Simulation summary

formula; space group; system; functional; remark; result; experiment
HgCuSTe; P-4m2; -; DFT (PBE); -; compression modulus 52 GPa; -
SnSiO4; C2/m; under biaxial strain of -2% in the (100) plane; DFT (PBEsol); -; "strain energy 2.984 meV/atom; mean in-plane stress σ∥ (positive = tensile) -1.274 GPa"; -
cubic perovskite lead titanate; -; P = 8 GPa; MS2; -; calculated band gap Eg 1.8 eV; -
rock-salt yttrium monoselenide; -; -; WC; -; "average DOS within approximately ±0.2 eV of the Fermi level 0.517 states/eV per atom; ⟨vF⟩ 8.163 10⁵ m/s"; -
FePI; Pmn2_1; +1% uniaxial deformation along [010]; GW (G0W0@PBE); -; calculated band gap Eg 0.7 eV; -
Ni3Al4; R-3m; under +4.5% shear between [0001] and [1-100]; MEAM (force field); -; "strain energy 5.351 meV/atom; shear stress 2.750 GPa"; -
ScAlN2; R-3m; -; TPSS; -; volume 10 A^3/atom; -
Zn5S3SeTe; C222_1; -; DFT (PBEsol); -; effective mass of electrons 0.13 m0; -
SnSi5; P3m1; +2.4% biaxial (0001) strain at constant perpendicular cell length; DFT-LDA; without LO-TO splitting; maximum zone-center phonon frequency (no LO-TO splitting) 482 1/cm; -
Sr2CP2Cl2; C2/m; -; DFT (PBE); -; ΔEf -1.2 eV/atom; -
CePdGa6; P4/mmm; -; DFT (PBE); -; "mass per unit volume 7.197 g/cm^3; mean nearest-neighbour (NN) spacing 2.633 angstrom; a 4.387 angstrom; unit-cell parameter c 7.969 angstrom; mean Ce-site bond distance (CN = 16) 3.367 angstrom"; a = 4.345, c = 7.917 Å (layered tetragonal, single crystal X-ray diffraction)
RuCoNiSi6; P3m1; at 20 GPa; DFT (PBE); -; "a 3.731 angstrom; unit-cell parameter c 9.367 angstrom; mass per unit volume 5.695 g/cm^3; mean nearest-neighbour (NN) spacing 2.264 angstrom; minimum first-shell distance around Si 2.215 angstrom; maximum distance from Si to its first-shell neighbors 2.879 angstrom"; -
Li3CuB4C4; P2/m; +3% uniaxial deformation along [001]; DFT (PBE); -; "strain energy 1.153 meV/atom; uniaxial tensile stress (negative in compression) 1.542 GPa"; -
CdTiO2Se; P4/mmm; -; DFT (PBE); -; average DOS within approximately ±0.2 eV of the Fermi level 0.148 states/eV per atom; -
SiGe3; P-4m2; -; DFT (PBEsol); without LO-TO splitting; maximum zone-center phonon frequency (no LO-TO splitting) 395 1/cm; -
Pt4S5Se3; Cm; in the Sn4S5Se3 lattice; DFT (PBEsol); -; "mean nearest-neighbour (NN) spacing 2.440 angstrom; mean Pt-site bond distance (CN = 6) 2.462 angstrom"; -